Task: estimate the N12-SX result for CdZnGa4O8 (space group No. 160).
Answer: calculated band gap 2.8 eV

Q: What does DD-RSH-CAM give for cubic CaZrF6 (space group No. 225) (under biaxial strain of +1.6% in the (001) plane)?
A: The calculated band gap is 14.3 eV.

Task: estimate the MS1 result for CrSiTe3 (space group No. 148) (uniaxial strain ε = +0.8% along [1-100]).
Answer: net magnetic moment 0.6 μB/atom
As measured, unstrained CrSiTe3 (layered van der Waals honeycomb, R-3) has a saturation moment per atom of 0.6 μB (single crystal, 2 K, isothermal magnetization).

Task: estimate the r2SCAN result for Ag2TeI4 (space group I4/m) (+1.6% biaxial strain in the (100) plane, other dimensions held).
Answer: lowest optical phonon at the zone centre (negative if imaginary) 31.39 cm⁻¹

Task: estimate the HSE06 result for InGa3P3Sb (space group Pm) (+2.25% shear strain between [010] and [100]).
Answer: lowest optical phonon at the zone centre (negative if imaginary) 50.73 cm⁻¹

Q: What does PET-MAD-S 1.6 (machine-learned potential) give for BeZn4Se5 (space group No. 119)?
A: The lowest optical phonon at the zone centre (negative if imaginary) is 57.48 cm⁻¹, the mean lattice thermal conductivity at 300 K is 15.10 W/(m K), the lattice thermal conductivity across the c axis at 300 K is 17.14 W/(m K) and the mean lattice thermal conductivity at 300 K with a single isotope of each element is 15.93 W/(m K).

Q: What does r2SCAN give for BaSr2Sc4O9 (space group No. 166)?
A: The hole mass (harmonic mean over directions) is 1.298 m_e and the highest zone-centre vibration of the computed cell is 753.3 cm⁻¹.

Q: What does r2SCAN give for MgBe2SeS2 (space group No. 9) (+2.4% [001] uniaxial strain, lateral dimensions fixed)?
A: The lowest optical phonon at the zone centre (negative if imaginary) is 96.63 cm⁻¹.

Task: estimate the PBEsol result for TaNi6In (space group No. 123).
Answer: volume 12 Å³/atom

Q: What does PBEsol+SOC give for Hf2VTiN4 (space group No. 25)?
A: The density of states within about 0.2 eV of the Fermi level is 0.485 states/eV per atom, the largest spin moment on one atom is 0.783 μB and the largest orbital moment on one atom, in size is 0.019 μB.

Task: estimate the DSH result for Li5AgH4At2 (space group C222).
Answer: calculated band gap 3.5 eV

Q: What does HSE06 give for AgCu2 (space group No. 194)?
A: The volume is 14 Å³/atom.

Q: What does LDA give for Cu2CdSiSe2Te2 (space group No. 5)?
A: The calculated band gap is 0.3 eV.

Q: What does MACE-MPA-0 (machine-learned potential) give for CaDyIr2Al (space group No. 5)?
A: The volume is 20 Å³/atom.

Task: estimate the r2SCAN+SOC result for SrLaPd2 (space group No. 123).
Answer: volume 25 Å³/atom

Q: What does PBEsol give for Cu2AsTe (space group No. 187)?
A: The lowest optical phonon at the zone centre (negative if imaginary) is 96.06 cm⁻¹, the resistivity from phonons at 300 K (in the basal plane) is 16.61 μΩ cm, the resistivity from phonons at 300 K (along c) is 13.40 μΩ cm, the electron-phonon coupling constant λ is 0.731 and the electrons' mean free path at 300 K is 5.846 nm.

Q: What does rVV10 give for ZrNb2Te6 (space group No. 162) (lattice fixed to that of ZrTi2Te6)?
A: The lowest optical phonon at the zone centre (negative if imaginary) is 60.90 cm⁻¹.

Task: estimate the PBEsol result for RbHS (space group P21/m) (+1.5% biaxial strain in the (010) plane, other dimensions held).
Answer: lowest optical phonon at the zone centre (negative if imaginary) 31.31 cm⁻¹, mean electronic relative permittivity 2.867 and long-wavelength refractive index (mean over directions) 1.693

Task: estimate the PBEsol result for CdZrZnSn (space group No. 47).
Answer: formation energy -0.3 eV/atom

Task: estimate the PBEsol result for CuAu2NiIn (space group No. 156).
Answer: volume 17 Å³/atom

Task: estimate the r2SCAN result for CaY3 (space group No. 123).
Answer: resistivity times mean free path, ρλ (in the basal plane) 18.63 10⁻¹⁶ Ω m², resistivity times mean free path, ρλ (along c) 18.65 10⁻¹⁶ Ω m² and energy relative to the P-6m2 structure 34.31 meV/atom

Task: estimate the r2SCAN+D3(BJ)-ATM result for Ba2Ir2Zn (space group No. 71).
Answer: formation energy -0.3 eV/atom

Q: What does LDA give for NbZrTa2Ge2 (space group I4mm)?
A: The density of states within about 0.2 eV of the Fermi level is 0.394 states/eV per atom.

Q: What does PET-MAD-S 1.6 (machine-learned potential) give for Mo4RuAlN2 (space group No. 187)?
A: The formation energy is -0.2 eV/atom.

Q: What does optB86b-vdW give for half-Heusler TiPtGe (space group No. 216) (under biaxial strain of +3% in the (110) plane)?
A: The volume is 18 Å³/atom.

Q: What does HSE06 give for WC-type TaC (space group P-6m2) (+2.25% shear strain between [11-20] and [1-100])?
A: The calculated band gap is 0.0 eV.

Task: estimate the HSE06+D3(BJ) result for rhombohedral Sb2Te3 (space group No. 166).
Answer: calculated band gap 0.2 eV
Experiment gives Sb2Te3 (R-3m) a band gap of 0.3 eV (300 K).

Q: What does r2SCAN+D3(BJ) give for chalcopyrite CuInTe2?
A: The calculated smallest direct gap is 0.492 eV.
When it is measured, the band gap is 0.95 eV.

Task: estimate the PBEsol result for YTlGeCl6 (space group No. 149) (remark: doubtful: two programs disagree under PBEsol).
Answer: mean electron effective mass 3.42 m_e

Q: What does ωB97X give for NaAg3HfS4 (space group No. 215)?
A: The calculated smallest direct gap is 7.392 eV.

Task: estimate the PBEsol result for TaNi2 (space group No. 139).
Answer: density 12.93 g/cm³, mean distance to the nearest neighbour 2.570 Å, lattice constant a 3.136 Å, lattice constant c 7.789 Å and mean distance from the Ni site to its 12 nearest neighbours 2.669 Å
Measurements on it find a = 3.154, c = 7.905 Å (diffraction).

Q: What does HSE06+BSE give for Ba2AlTaO6 (space group No. 225) (uniaxial strain ε = +1% along [001])?
A: The binding energy of the lowest direct exciton is 0.723 eV and the refractive index at 589 nm with excitons is 2.246.